Computed values

compound, space group, case, functional, theoretical band gap [eV], measured
TlLaS2, "R3m, no. 160", -, LDA, 1.87, -
LiO, C2/m, at 3 GPa, DD-r2SCANH, 7.17, "LiO (P63/mmc) at ambient pressure: optical gap 3.0 eV (powder, 295 K, UV/Vis diffuse reflectance)"
ZnIrMo, "P4mm, no. 99", -, HSE06, 0.00, -
NbLu2LiO6, "R3, no. 146", at the lattice parameters of LiLa2NbO6, HSE12s, 5.09, -
NaTlSe2, R-3m, -, HSE06, 0.76, -
Cs2P2SO5, "Imm2, no. 44", (001) in-plane biaxial strain of -1%, HISS, 6.28, -
AlCuSTe, "I212121, no. 24", -, vdW-DF2, 0.70, -
Zn4Ag2Rh, "I4/mmm, no. 139", -, AM05, 0.00, -
ordered HgS0.25Te0.75, "Cm, no. 8", -, r2SCAN+SOC, 0.00, -
ordered Sr0.75Ba0.25S, "Cmmm, no. 65", -, HSE06, 3.32, -
ordered Hg0.5Zn0.5S0.75Se0.25, "R3m, no. 160", -, HSE06, 1.17, -
MgCN2, "R-3m, no. 166", -, r2SCAN, 4.29, -
Y6Zn2AlIn3, I4mm, -, HISS, 0.00, -
Ba2La2InGa3Al4, I4mm, -, r2SCAN, 0.00, -
B4P2AsSb, "Pmm2, no. 25", under 5 GPa, PBEsol, 0.52, -
Bi2MgTe4, "R-3m, no. 166", -, HSE06+D3, 1.19, -